When SrLaNiO4 in I4mm is calculated with r2SCAN meta-GGA, the calculated band gap E_g is 0.00 eV. We ran r2SCAN meta-GGA on Cs1 Fe4 I1 S4 in Cmmm, #65 and found that its density ρ is 3.93 g cm⁻³ and its cohesive energy E_c is 4.02 eV atom⁻¹. When ZnSO4 (Pnma) is measured, the volume is 11.55 Å³/atom (diffraction). When ZnSO4 in I-4 is calculated with r2SCAN meta-GGA, the atomic volume is 14.9 Å³ per atom. We ran r2SCAN meta-GGA on K1 Sr2 Tl1 in Fm-3m, #225 and found that its atomic volume is 38.9 Å³ per atom. We ran DFT (PBE) on Fe4 Y1 in I4/mmm, #139 and found that its max. atomic moment is 2.11 μB, its volume magnetization μ_0M is 0.00 T, its magnitude of the spin polarisation of the Fermi-level density of states is 0.0 % and its energy of the lowest non-ferromagnetic order relative to the ferromagnetic state is -57.4 meV per magnetic atom. We ran r2SCAN meta-GGA on F7 Li2 Ta1 in R3m, #160 and found that its enthalpy of formation is -3.35 eV atom⁻¹. We ran r2SCAN+U on FeMo2O6 in P-421m and found that its enthalpy of formation is -1.91 eV atom⁻¹. When Mg2 P2 Zn1 in P2/m, #10 is calculated with LAK, the enthalpy of formation is -0.60 eV atom⁻¹. We ran DFT (PBE) on LiSrAs in P4/nmm and found that its enthalpy of formation is -1.03 eV atom⁻¹. When Ba2 I6 Mg1 in P-3, #147 is calculated with HSE06 hybrid DFT, the calculated E_g (direct) is 4.01 eV. Experimentally, NiF2 (P42/mnm) has a band gap of 9.0 eV. When rutile NiF2 is calculated with DFT (PBE), the calculated E_g (direct) is 1.40 eV. When C4 Os1 Sc3 in Immm, #71 is calculated with r2SCAN meta-GGA, the total magnetic moment per atom is 0.00 μB/atom. When F5 Fe1 Rb1 in Cm, #8 is calculated with r2SCAN+U (remark: the magnetic order is undecided), the max. atomic moment is 3.17 μB, the volume magnetization μ_0M is 0.38 T and the energy of the lowest non-ferromagnetic order relative to the ferromagnetic state is 0.0 meV per magnetic atom. When Ba1 O6 V2 in C2/m, #12 is calculated with HSE06 hybrid DFT, the calculated E_g (direct) is 4.01 eV. We ran r2SCAN meta-GGA on Be3 Ca2 Pd1 in P63/mmc, #194 and found that its enthalpy of formation is -0.10 eV atom⁻¹. When Cu1 I1 (zincblende, F-43m) is measured, the formation enthalpy is -68 kJ/mol, or -0.352 eV/atom. We ran vdW-DF-cx on Cu1 I1 in C2/m, #12 and found that its enthalpy of formation is -0.04 eV atom⁻¹. When Al1 As2 K2 Li1 in Ibam, #72 is calculated with r2SCAN meta-GGA, the atomic volume is 24.8 Å³ per atom. We ran r2SCAN meta-GGA on B1 Na1 O8 S2 in I-4, #82 and found that its r2SCAN high-frequency relative permittivity is 2.40. When Cu1 F4 K1 in P-62m, #189 is calculated with r2SCAN meta-GGA, the density ρ is 3.46 g cm⁻³, the energy above the convex hull of competing phases is 11 meV per atom and the cohesive energy E_c is 3.57 eV atom⁻¹. When Mn2RhPt in Fm-3m (transition: Curie) is calculated with r2SCAN linear response, Monte Carlo, the T_C from linear-response J_ij is 430 K. When Ca4 La1 Pt2 in C2/c, #15 is calculated with DFT (PBE), the density ρ is 5.38 g cm⁻³, the energy above the convex hull of competing phases is -7 meV per atom, the cohesive energy E_c is 3.99 eV atom⁻¹ and the N(E_F) is 0.71 per eV per atom. We ran r2SCAN+U on K2Ni3O2(AsO4)2 in R-3m (remark: the magnetic order is undecided) and found that its max. atomic moment is 1.40 μB, its volume magnetization μ_0M is 0.08 T, its magnitude of the spin polarisation of the Fermi-level density of states is 59 % and its energy of the lowest non-ferromagnetic order relative to the ferromagnetic state is -4 meV per magnetic atom. When Co1 H6 Li3 in P21/c, #14 is calculated with DFT (PBE), the density ρ is 1.99 g cm⁻³, the energy above the convex hull of competing phases is 3 meV per atom and the cohesive energy E_c is 2.66 eV atom⁻¹. We ran r2SCAN meta-GGA on GdHTe in P-6m2 and found that its atomic volume is 20.1 Å³ per atom. We ran HSE06 hybrid DFT on As1 K1 Mn4 Se3 in Pm, #6 and found that its calculated band gap E_g is 1.44 eV. We ran r2SCAN meta-GGA on Al1 Np1 Os2 in Fm-3m, #225 and found that its atomic volume is 16.7 Å³ per atom. When Os2 P2 Sr1 in I4/mmm, #139 is calculated with DFT (PBE), the enthalpy of formation is -0.65 eV atom⁻¹. When Fe3S4 (spinel, Fd-3m) is measured, the density is 4.08 g/cm³ (from unit cell). We ran r2SCAN meta-GGA on Fe3S4 in C2/m and found that its density ρ is 3.87 g cm⁻³, its energy above the convex hull of competing phases is 99 meV per atom, its cohesive energy E_c is 4.13 eV atom⁻¹ and its N(E_F) is 0.34 per eV per atom. We ran r2SCAN meta-GGA on Eu3 Ge4 Ir4 in I-43m, #217 and found that its total magnetic moment per atom is 0.00 μB/atom. We ran HSE06 hybrid DFT on KAgPtO2 in Cmcm and found that its total magnetic moment per atom is 0.00 μB/atom. We ran r2SCAN+rVV10 on C2 Co1 Gd1 in Amm2, #38 and found that its density ρ is 8.22 g cm⁻³, its energy above the convex hull of competing phases is 13 meV per atom, its cohesive energy E_c is 6.53 eV atom⁻¹ and its N(E_F) is 0.32 per eV per atom. We ran r2SCAN+U on K2 O5 V3 in Cm, #8 and found that its density ρ is 4.34 g cm⁻³, its energy above the convex hull of competing phases is 45 meV per atom and its N(E_F) is 0.14 per eV per atom.